Nb2SB MAX phase: theory against experiment

### Lattice constant c
| source | value | notes |
|---|---|---|
| DFT-PBEsol | 11.49 Å | calculated |
| measured | 11.55 Å | 293 K, powder XRD |

### Lattice constant a
| source | value | notes |
|---|---|---|
| DFT-PBEsol | 3.329 Å | calculated |
| measured | 3.335 Å | 293 K, powder XRD |